Simulation summary

Crystal & Symmetry & Case & Theory & Remark & Result & experimental value \\
\hline
Ti$_{4}$N$_{2}$PSe & P-6m2 & - & TPSS & - & D(E) averaged from about 0.2 eV below to about 0.2 eV above E$_{F}$ 0.386 states/eV per atom & - \\
NiCu$_{2}$Si & I4/mmm & - & vdW-DF3-opt2 & - & C13 133.2 GPa; C33 244.6 GPa; C44 76.20 GPa; VRH Poisson's ratio 0.371 & - \\
GeSi$_{7}$ & P-4m2 & +3% (001) biaxial strain & GFN1-xTB (tight binding) & - & cell volume per atom 22.9 Å^3/atom & - \\
YGe$_{2}$NbO$_{8}$ & I-4m2 & - & r2SCAN meta-GGA & - & formation enthalpy -2.53 eV per atom & - \\
TaWInC & P-6m2 & - & r2SCAN+SOC & - & formation enthalpy -0.14 eV per atom & - \\
CsNaS & P4/nmm & - & PET-OMAD-S+D3(BJ) (machine-learned potential) & - & cell volume per atom 27.5 Å^3/atom & volume = 30.43 Å³/atom (diffraction) \\
TiTaWRh & F-43m & - & MVS & - & calculated electronic band gap 0.00 eV & - \\
SrSiTeO$_{6}$ & P-6c2 & - & MACE-MPA-0 (machine-learned potential) & - & formation enthalpy -2.31 eV per atom & - \\
AlB$_{3}$N$_{4}$ & Cm & +1.6% [100] uniaxial strain, lateral dimensions fixed & HSE06 hybrid DFT & - & calculated smallest valence-to-conduction band gap at the same k-point 4.402 eV & - \\
NaCuAl$_{2}$O$_{4}$ & R-3m & superlattice period 1 + 1 & PBEsol+U & - & cell volume per atom 9.4 Å^3/atom & - \\
K$_{2}$MgGeSe$_{4}$ & I-42m & - & AM05 & doubtful & m$_{h}$* (harmonic average over directions) 1.246 m₀ & - \\
IrNiCu & I4mm & - & HISS & without LO-TO splitting & highest phonon wavenumber at q = 0 (without LO–TO splitting) 269 cm⁻¹ & - \\
CuHf$_{2}$As$_{3}$ & P-4m2 & - & HSE06 hybrid DFT & - & lowest optical-branch frequency at the BZ center (negative for an imaginary mode) 60.42 cm⁻¹ & - \\
WMo$_{3}$Te$_{8}$ & Imm2 & +1.5% (010) biaxial strain & r2SCAN+rVV10 & - & strain energy E$_{s}$ 5.477 meV atom⁻¹; mean in-plane normal stress in the tension-positive convention 2.234 GPa & - \\
MnTe & I-4m2 & - & LAK & - & cell volume per atom 33.3 Å^3/atom & MnTe (P63/mmc): volume = 25.25 Å³/atom (diffraction) \\
Rb$_{3}$WO$_{3}$F$_{3}$ & R3 & with the lattice vectors of K$_{3}$WO$_{3}$F$_{3}$ & r2SCAN meta-GGA & without LO-TO splitting & highest phonon wavenumber at q = 0 (without LO–TO splitting) 947 cm⁻¹ & - \\
Ga$_{7}$AlN$_{5}$As$_{3}$ & P3m1 & (0001) biaxial strain, ε$_{∥}$ = -4.5%, ε$_{⊥}$ = 0 & GGA-PBEsol & without LO-TO splitting & highest phonon wavenumber at q = 0 (without LO–TO splitting) 644 cm⁻¹ & - \\
La$_{2}$ZnSi & Pmc2$_{1}$ & - & r2SCAN meta-GGA & doubtful & room-temperature resistivity 185.0 μΩ cm & - \\
CdZnSi$_{2}$As$_{4}$ & I-4 & +2% (100) biaxial strain & PET-MAD-S 1.6 (machine-learned potential) & - & cell volume per atom 23.2 Å^3/atom & - \\
ZrTi$_{5}$Sn$_{2}$ & I4/mmm & - & SevenNet-l3i5 (machine-learned potential) & - & θ$_{D}$ from elastic constants 218.5 K & - \\
AgZr$_{2}$Al & P4/mmm & - & BEEF-vdW & - & D(E) averaged from about 0.2 eV below to about 0.2 eV above E$_{F}$ 0.891 states/eV per atom; average Fermi velocity 3.338 10⁵ m/s; shear modulus (VRH average) 44.29 GPa; VRH-averaged elastic modulus E 116.1 GPa; C11 137.7 GPa; C12 80.39 GPa & - \\
B3N2P & I-4m2 & +1.5% biaxial strain in the (110) plane, other dimensions held & PET-MAD-S 1.6 (machine-learned potential) & - & strain energy E$_{s}$ 7.491 meV atom⁻¹; mean in-plane normal stress in the tension-positive convention 10.08 GPa & - \\
CsScO$_{2}$ & P4/nmm & - & PET-OMAD-S (machine-learned potential) & - & shear modulus (VRH average) 22.74 GPa; VRH-averaged elastic modulus E 56.86 GPa; C11 92.87 GPa; C12 54.16 GPa; C13 30.15 GPa; C33 27.06 GPa & - \\
NiTi & P21/m & +2% uniaxial strain along [100], other dimensions held & GGA-PBEsol & without LO-TO splitting & highest phonon wavenumber at q = 0 (without LO–TO splitting) 246 cm⁻¹ & - \\
SnGe$_{12}$Si$_{3}$ & P3m1 & (0001) biaxial strain, ε$_{∥}$ = +3%, ε$_{⊥}$ = 0 & GGA-PBEsol & - & lowest optical-branch frequency at the BZ center (negative for an imaginary mode) 31.50 cm⁻¹ & - \\
AgCNS & C2/c & - & GGA-PBEsol & - & static dielectric constant ε$_{0}$ 13.1 & - \\
CuC2NH2Br & P-1 & - & DD-RSH-CAM & - & calculated electronic band gap 3.86 eV & - \\
Cs2Sb2SeTe3 & P1 & - & DFT-LDA & doubtful: it includes the strain energy of another functional's geometry & formation enthalpy -0.49 eV per atom & - \\
In$_{4}$Ge$_{2}$TeS & I-4 & - & HSE06 hybrid DFT & - & volumetric mass density 5.237 g cm⁻³; ⟨d$_{NN}$⟩ 2.654 Å; unit-cell parameter a 6.212 Å; cell parameter along the c axis 12.56 Å; average distance between Te and its 4 nearest neighbours 2.897 Å; average distance between S and its 4 nearest neighbours 2.686 Å & - \\
RuWO5 & Amm2 & - & GGA-PBEsol & - & cell volume per atom 12.8 Å^3/atom & - \\
NiP (nickel monophosphide) & Cmcm & - & OFR2 & - & D(E) averaged from about 0.2 eV below to about 0.2 eV above E$_{F}$ 0.431 states/eV per atom; average Fermi velocity 6.176 10⁵ m/s & - \\
Mo2PtNi & Pmm2 & - & GGA-PBEsol & - & lowest optical-branch frequency at the BZ center (negative for an imaginary mode) 113.4 cm⁻¹; electron-phonon interaction constant lambda 0.383; electron mean free path λ (300 K) 5.147 nm & - \\